Calculated properties

Q: What does r2SCAN give for orthorhombic InMg2NaSe4 (space group Ama2)?
A: The length of lattice vector a is 8.571 Å, the unit-cell edge length b is 8.578 Å, the lattice parameter c is 12.25 Å, the theoretical density is 3.704 g/cm^3, the mean nearest-neighbour distance is 2.582 Å and the average bond length from Na to its 4 closest atoms is 2.779 Å.

Q: What does SCAN+rVV10 give for a sheet of Pd2GeO6?
A: The ionization potential (IP) is 8.31 eV.

Q: What does PET-MAD-S 1.6 (machine-learned potential) give for tetragonal AlBCu2S4 (space group I-4)?
A: The heat of formation is -0.72 eV/atom.

Task: estimate the PBEsol result for a neutral N vacancy (site 4 of 6) in ZrTiN2 (space group P4mm) (48-atom cell).
Answer: density of states within about 0.4 eV of the Fermi energy 0.410 states/eV per atom

When undoped AlBBaF2O3 (P-62c) is measured, the optical gap is 7.52 eV (UV absorption edge).
Q: What does r2SCAN+D3(BJ)-ATM give for Cd_Al in hexagonal AlBBaF2O3 (space group P-62c) (sublattice concentration 1/6)?
A: The calculated largest gap near EF is 5.739 eV and the calculated HOMO-LUMO energy gap ΔEHL is 0.000 eV.

Q: What does LDA give for orthorhombic Cu6Ga6Zr (space group Immm) (remark: doubtful: it includes the strain energy of another functional's geometry)?
A: The heat of formation is -0.29 eV/atom.

Task: estimate the MS-B86bl result for In_Al (next to 6 Al, 6 Ni and 2 Pt) in orthorhombic Al3Ni2Pt (space group Pmmm) (sublattice concentration 1/12).
Answer: density of states within about 0.4 eV of the Fermi energy 0.409 states/eV per atom

Q: What does HSE06 give for the (110) facet of tetragonal ordered Hf0.8Zr0.2C (space group I4/m) (t_film = 5.2 Å) (remark: doubtful: it includes the strain energy of another functional's geometry)?
A: The surface energy per unit area is 3.05 J/m^2.